Simulation summary

We ran TPSS on TlYCdN2 (space group Pmm2) and found that its density of states N(E) averaged over approximately EF ± 0.2 eV is 0.043 states/eV per atom.
When Nb3AlC2 (space group P63/mmc, no. 194) is calculated with PBEsol, the density of states N(E) averaged over approximately EF ± 0.4 eV is 0.289 states/eV per atom.
When WMo5N6 (space group P-3m1, no. 164) (sheared by +6.75% between the [0001] and [11-20] axes) is calculated with PBE, the density of states N(E) averaged over approximately EF ± 0.4 eV is 0.496 states/eV per atom, the strain-induced change in total energy is 38.08 meV atom⁻¹ and the shear stress component is 17.79 GPa.
When Ba3HfSn2O9 (space group P4/mmm, no. 123) is calculated with SCAN (remark: doubtful: it includes the strain energy of another functional's geometry), the formation energy per atom is -2.95 eV/atom.
When InLiO (space group P4/mmm, no. 123) ((110) plane strained biaxially by +1.5%) is calculated with PBEsol, the relative change in the (110) interplanar spacing is -1.853 %.
When delta-WN (space group P-6m2, no. 187) (uniaxial strain ∥ [11-20]: -0.75%) is calculated with PBE, the cell length a is 2.865 Å, the c-axis length is 2.910 Å, the density is 15.95 g/cm³, the average distance from each atom to its closest neighbor is 2.199 Å, the shortest W–neighbor distance in the first coordination shell is 2.199 Å and the largest W–ligand distance in the first coordination shell is 2.204 Å. As measured, unstrained WN (P-6m2) has a = 2.89, c = 2.83 Å (diffraction). As measured, unstrained WN (hexagonal, P-6m2) has a density of 15940 kg/m³, or 15.94 g/cm³.
When chalcopyrite CuGaTe2 ((001) plane strained biaxially by +1.6%) is calculated with PET-OMAD-S (machine-learned potential), the strain-induced change in total energy is 2.586 meV atom⁻¹ and the mean in-plane stress σ∥ (positive = tensile) is 0.957 GPa.
We ran HSE06@PBE on Sr3CaHF7 (space group Amm2, no. 38) and found that its calculated band gap Eg is 6.25 eV.
When BaDy2NiS5 (space group I4/mcm, no. 140) is calculated with PBE, the formation energy per atom is -1.93 eV/atom.
When SnWS2Se2 (space group P2/m, no. 10) (at 4 GPa) is calculated with rev-vdW-DF2, the volume is 20.6 Å³ per atom.
We ran PBE on SnIn (space group C2/m, no. 12) (remark: doubtful: the k-mesh, or the interpolation on it, may be too coarse) and found that its density of states N(E) averaged over approximately EF ± 0.4 eV is 0.480 states/eV per atom.
We ran PBE on hexagonal InN ((0001) plane strained biaxially by -1.5%) (remark: without LO-TO splitting) and found that its highest-frequency Γ mode without LO–TO splitting is 555 1/cm. Experiment gives InN (F-43m) a highest zone-centre phonon of 457 cm⁻¹ (film, Raman scattering).
We ran optB88-vdW on PbSnO2Se (space group I4mm, no. 107) (keeping the PbSnO2S lattice) and found that its density of states N(E) averaged over approximately EF ± 0.2 eV is 0.371 states/eV per atom.
When a two-dimensional (2D) nanosheet of SnSSe (biaxial in-plane strain ε = -1.6%) is calculated with r2SCAN+rVV10, the orientationally averaged effective hole mass (harmonic average) is 0.344 mₑ.
We ran GFN1-xTB (tight binding) on SnSi4C5 (space group Imm2) (-0.5% biaxial strain in the (001) plane) and found that its strain-induced change in total energy is 0.603 meV atom⁻¹ and its mean in-plane stress σ∥ (positive = tensile) is -1.672 GPa.
When In2AlGaO6 (space group Cm, no. 8) ((001) plane strained biaxially by +0.8%) is calculated with PBEsol, the volume is 11.5 Å³ per atom.